Task: estimate the LDA result for MnS2 in R-3m (remark: doubtful; without LO-TO splitting).
Answer: highest optical phonon frequency at Γ 357 cm^-1
Experimentally, MnS2 (pyrite, Pa-3) has a highest zone-centre phonon of 480 cm⁻¹ (powder, Raman scattering in diamond anvil cell).

Task: estimate the r2SCAN+D3(BJ) result for NbWS4 in Amm2.
Answer: cell volume per atom 18.8 Å^3/atom

Q: What does PET-OMAD-S (machine-learned potential) give for Ag2HgPbSe2Te2 in Fmm2?
A: The E_f is -0.06 eV/atom.

Task: estimate the vdW-DF3-opt2 result for Ti3In3Al2 in P-62m.
Answer: density of states within about 0.2 eV of the Fermi energy 0.883 states/eV per atom

Task: estimate the EAM (force field) result for AgCu2Al in I-4m2.
Answer: softest optical mode frequency at q = 0 (negative if unstable) 119.9 cm^-1

Q: What does r2SCAN give for Ca3Cu2Zn2P4 in P-3m1 (-3% [0001] uniaxial strain)?
A: The a is 4.034 Å, the c is 14.24 Å, the density is 4.154 g cm⁻³, the average nearest-neighbor distance is 2.531 Å, the distance from zinc to the closest atom in its first coordination shell is 2.427 Å and the distance from zinc to the furthest atom in its first coordination sphere is 2.480 Å.
When unstrained Ca3Cu2Zn2P4 (P-3m1) is measured, a = 4.034, c = 14.604 Å (diffraction).

Q: What does r2SCAN give for InGa4Sb2P3 in Cm?
A: The directionally averaged hole effective mass (harmonic mean) is 0.134 m₀, the frequency of the highest optical mode at Γ in the computed cell is 357.1 cm^-1 and the mixing energy relative to InGa4Sb5 and InGa4P5 in the Imm2 structure is 45.54 meV atom⁻¹.

Task: estimate the PET-OMat-S (machine-learned potential) result for Ga4Al3N7 in R3m.
Answer: softest optical mode frequency at q = 0 (negative if unstable) 79.54 cm^-1

Task: estimate the PBEsol result for BaY3Al8 in P3m1.
Answer: cell volume per atom 20.9 Å^3/atom

Q: What does r2SCAN give for BaGa4Si3 in P4/mmm (at the lattice parameters of BaGa4Al3)?
A: The calculated energy band gap is 0.00 eV.

Task: estimate the DD-r2SCANH result for CsRbH4N2 in Pm (under biaxial strain of +1.5% in the (001) plane).
Answer: calculated energy band gap 5.24 eV

Task: estimate the PET-OMAD-S (machine-learned potential) result for PdAu2In in F-43m.
Answer: relative total energy (P4/mmm phase taken as zero) 30.77 meV atom⁻¹

Task: estimate the HSE06 result for BeAg2I3Br in Cm.
Answer: calculated energy band gap 3.65 eV

Task: estimate the PBEsol result for K2Ag2SeTe in P-6m2.
Answer: softest optical mode frequency at q = 0 (negative if unstable) 39.35 cm^-1

Task: estimate the r2SCAN result for Cs3TaS2Se2 in Fmm2.
Answer: softest optical mode frequency at q = 0 (negative if unstable) 34.75 cm^-1, average electronic part of the relative permittivity 3.469 and directionally averaged long-wavelength refractive index 1.862

Q: What does PBEsol+SOC give for A15 V3Sn (-0.5% [110] uniaxial strain)?
A: The calculated energy band gap is 0.00 eV.
Measurements on unstrained V3Sn (A15, Pm-3n) find a band gap of 0 eV (a metal, no gap).

Q: What does HSE06 give for Ca2ZnNi2 in Immm (under biaxial strain of +1.6% in the (100) plane)?
A: The density of states within about 0.2 eV of the Fermi energy is 0.372 states/eV per atom, the strain energy per atom is 2.246 meV atom⁻¹ and the average in-plane stress (tensile positive) is 1.173 GPa.

Task: estimate the PBEsol result for Pb6CdSTe6 in R3m (under biaxial strain of +0.75% in the (0001) plane).
Answer: softest optical mode frequency at q = 0 (negative if unstable) 23.37 cm^-1

Task: estimate the optB86b-vdW result for LiAu2SbS4 in I-4 (on the lattice of LiAg2SbS4).
Answer: calculated energy band gap 0.00 eV

Task: estimate the r2SCAN result for RuPt2CuAl2 in P-4m2.
Answer: a 4.070 Å, c 6.012 Å, density 10.15 g cm⁻³ and average nearest-neighbor distance 2.521 Å

Q: What does PBEsol give for GaAlB2Sb4 in Pmm2 (under biaxial strain of +3% in the (001) plane)?
A: The cell volume per atom is 23.8 Å^3/atom.

Q: What does HSE06 give for alpha-Si3N4 ([0001], [11-20] shear strain component = +6.75%)?
A: The calculated energy band gap is 5.91 eV.
Experimentally, unstrained Si3N4 (P31c) has an optical gap of 5.6 eV (powder, diffuse reflectance edge).

Q: What does PBEsol give for Ti3Cu2 in I4/mmm (at 2 GPa)?
A: The softest optical mode frequency at q = 0 (negative if unstable) is 156.4 cm^-1.

Task: estimate the r2SCAN result for PbHfO3 in R-3 (remark: without LO-TO splitting).
Answer: highest optical phonon frequency at Γ 669 cm^-1